First-principles data

Sn4SF6 (space group No. 146) was studied in G₀W₀@r2SCAN (with r2SCAN's spin-orbit coupling added), where its minimum vertical band gap from one-shot GW with spin-orbit coupling equals 4.20 eV and its calculated Eg,dir − Eg (G0W0+SOC) equals 0.19 eV.

H(i) in CdAs2O6 (space group No. 193) was studied in the study of a defect in DD-RSH-CAM (with r2SCAN+rVV10's lattice and size correction), where its ΔE_form(H_i, q = +1, EF = E_VBM) from DD-RSH-CAM with a H2(g) reservoir equals -3.65 eV.

Within r2SCAN, the (114) surface plane of Cu2RhSiTe4 (space group No. 121) (remark: perhaps lowered by a distortion) is found to have an E_surf of 0.21 J/m2.

Within r2SCAN, TiW2C2 (space group No. 166) is found to have a ΔHf of -0.45 eV per atom.

Mo2Tc2O13 (space group Cmc21) was studied in r2SCAN+U+rVV10, where its magnetic moment per atom equals 0.00 Bohr magnetons per atom.

TiNb3Al8 (space group No. 123) was studied in r2SCAN, where its B0 equals 134 GPa.

Within r2SCAN, BeCN2 (space group Cmc21) is found to have a ρ_calc of 2.70 g cm⁻³, a formation energy with respect to competing phases of -82 meV per atom and a cohesive energy Ec of 5.84 eV per atom.

Sr2ScRhO6 (space group P21/c) was studied in r2SCAN, where its maximum on-site magnetic moment equals 0.91 μ_B, its magnetisation μ0M equals 0.19 T, its Fermi-level spin polarization magnitude equals 100 % and its energy gain of the FM state over the most stable alternative spin configuration equals 31 meV per magnetic atom.

Within r2SCAN+U, Ni5Ta3O12 (space group R-3) is found to have a modulus of rigidity of 76 GPa and a Young modulus of 199 GPa.

MgNi2O4 (space group Imma) was studied in r2SCAN+U, where its ΔHf equals -1.59 eV per atom.

brucite-type Cd(OH)2 was studied in r2SCAN+D4, where its modulus of rigidity equals 26 GPa and its Young modulus equals 66 GPa.

Within r2SCAN, Sc2AgZn (space group P4/mmm) is found to have a magnetic moment per atom of 0.00 Bohr magnetons per atom.

Within HSE06, Cu2MgAl3PS5 (space group No. 81) (carriers: both) is found to have a smallest principal electron effective mass (HSE06) of 0.34 m0, a HSE06 electron effective mass along the heaviest direction of 3.28 m0, an assured m*_DOS,e (HSE06) of 0.59 m0, an n-type Fermi surface complexity factor Nv*K* from HSE06 of 1.3, an assured n-type complexity factor calculated with the HSE06 hybrid functional of 1.3 and a minimum vertical separation between the two lowest conduction bands near the CBM (HSE06) of 0.13 eV.

LiSbS2 (space group No. 148) was studied in HSE06, where its ΔHf equals -0.72 eV per atom.

Ni5GaTe2 (space group No. 139) was studied in r2SCAN, where its volume equals 16.8 Å³/atom.

An isolated Cu solute atom in TiReCo2 (space group No. 225) was studied in r2SCAN, where its dilute heat of solution of Cu equals -0.38 eV, its Cu dissolution enthalpy under solute-saturated conditions equals -0.38 eV, its misfit volume of Cu equals -3.2 Å3 and its heat of solution at saturation minus that from the element equals 0.00 eV.

Within r2SCAN+rVV10, Ba4SiTeSe (space group No. 24) is found to have a modulus of rigidity of 18 GPa and a Young modulus of 46 GPa.

BaTa10C9 (space group No. 123) was studied in r2SCAN, where its modulus of rigidity equals 58 GPa and its Young modulus equals 154 GPa.

Within r2SCAN, Lu5Ge3 (space group No. 140) is found to have a minimum swap energy ΔE_swap over pairs of unlike atoms of 3.36 eV.

Within r2SCANh, CuMg30GaTi8N32 (space group No. 1) is found to have a calculated energy band gap of 1.88 eV.

The (122) surface plane of ScCu14Al (space group No. 25) was studied in r2SCAN, where its molecular NH3 adsorption energy (DFT, r2SCAN) equals -1.39 eV.

The (110) surface plane of MgTaZn6 (space group No. 225) was studied in r2SCAN, where its E_surf equals 1.52 J/m2.

As measured, MgF2 (P42/mnm) has a band gap of 12.4 eV (reflectance). Within HSE06, MgF2 (space group No. 10) is found to have a calculated direct band gap of 9.23 eV.

Within PBEsol, HfGe2O6 (space group No. 162) is found to have a modulus of rigidity of 125 GPa and a Young modulus of 318 GPa.

Within r2SCAN+rVV10, Cu6TeS2 (space group No. 1) is found to have a ΔHf of -0.09 eV per atom.

KZr2Se4 (space group Cmcm) was studied in r2SCAN+rVV10, where its Wulff-shape surface energy Σγ_hkl A_hkl/ΣA_hkl equals 0.55 J/m2, its dominant facet family's share of the equilibrium crystal shape (ECS) area equals 41 %, its flatness of the crystal's equilibrium form equals 1.19, its degree of elongation of the equilibrium particle shape equals 1.05, its Wulff shape sphericity Ψ equals 0.90 and its formation energy at a particle size of 5 nm equals -1.444 eV per atom.

Within DD-r2SCANH with spin-orbit coupling, CsLuW2O8 (space group P-3m1) is found to have a calculated energy band gap of 8.33 eV.

LiAgCl2 (space group No. 166) was studied in r2SCAN, where its volume equals 19.2 Å³/atom.

Mg(Al) in Al4Sb2Te2Se (space group No. 9) was studied in the study of a defect (r2SCAN+rVV10, against HSE06's band edges), where its ΔEf of the defect at midgap under optimal growth conditions for its formation equals 0.37 eV.

Within r2SCAN+U+rVV10, Co6O7 (space group No. 166) is found to have an energy cost of exfoliation per unit area (ΔE_exf) of 28.6 meV Å⁻².

Within vdW-DF3-opt2, Pb2TaS2 (space group P63/mmc) is found to have a ΔHf of -0.72 eV per atom.

Within r2SCAN, the (100) surface of MgRe2N4 (space group Pnnm) is found to have an E_surf of 1.54 J/m2.